DFT results

[DFT (PBEsol)] TaNb₂N₃ (space group Cm, no. 8), +0.75% uniaxial strain parallel to [010]: lattice constant a = 7.639 Å, lattice constant b = 2.952 Å, lattice constant c = 5.816 Å, density = 10.59 g/cm³, mean distance to the nearest neighbour = 2.210 Å, shortest distance from Ta to its first shell of neighbours = 2.201 Å
[DFT (PBEsol)] BiSbSe3, sheet: lattice constant a = 4.051 Å, lattice constant b = 7.034 Å, mean distance to the nearest neighbour = 2.828 Å, height between the outermost atoms = 6.947 Å, shortest distance from Bi to its first shell of neighbours = 2.847 Å, longest distance from Bi to its first shell of neighbours = 3.027 Å
[DFT (PBE)] HfTa₃C₂N₂ (space group P3m1, no. 156): lattice constant a = 3.085 Å, lattice constant c = 11.36 Å, density = 13.71 g/cm³, mean distance to the nearest neighbour = 2.266 Å, shortest distance from C to its first shell of neighbours = 2.230 Å, longest distance from C to its first shell of neighbours = 2.308 Å
[DFT (PBE)] Cs2AgInCl6 double perovskite (space group Fm-3m), at 1.5 GPa: lattice constant a = 10.47 Å, density = 4.056 g/cm³, mean distance to the nearest neighbour = 2.791 Å, shortest distance from Cl to its first shell of neighbours = 2.545 Å, longest distance from Cl to its first shell of neighbours = 2.691 Å, change in volume = -5.036 % [observed: Cs2AgInCl6 (cubic double perovskite (elpasolite), Fm-3m) at ambient pressure: a = 10.47 Å (300 K, powder XRD)]
[DFT (PBE)] CdMgZn₂Se₄ (space group P-42m, no. 111), under biaxial strain of +1.6% in the (110) plane: lattice constant a = 5.902 Å, lattice constant c = 6.063 Å, density = 4.588 g/cm³, mean distance to the nearest neighbour = 2.546 Å, shortest distance from Cd to its first shell of neighbours = 2.675 Å, longest distance from Cd to its first shell of neighbours = 2.685 Å
[DFT (PBE)] KBiHf₂O₆ (space group Amm2, no. 38), under biaxial strain of +4.5% in the (001) plane: lattice constant a = 8.676 Å, lattice constant b = 6.074 Å, lattice constant c = 5.761 Å, density = 7.669 g/cm³, mean distance to the nearest neighbour = 2.165 Å, shortest distance from K to its first shell of neighbours = 2.858 Å
[rev-vdW-DF2] Ge3Si2C3 (space group P3m1): lattice constant a = 3.082 Å, lattice constant c = 14.09 Å, density = 4.443 g/cm³, mean distance to the nearest neighbour = 1.905 Å
[DFT (PBE)] Cd₂STe (space group P-4m2, no. 115), under biaxial strain of +1.5% in the (110) plane: lattice constant a = 4.435 Å, lattice constant c = 6.346 Å, density = 5.119 g/cm³, mean distance to the nearest neighbour = 2.678 Å, shortest distance from S to its first shell of neighbours = 2.626 Å, longest distance from S to its first shell of neighbours = 2.626 Å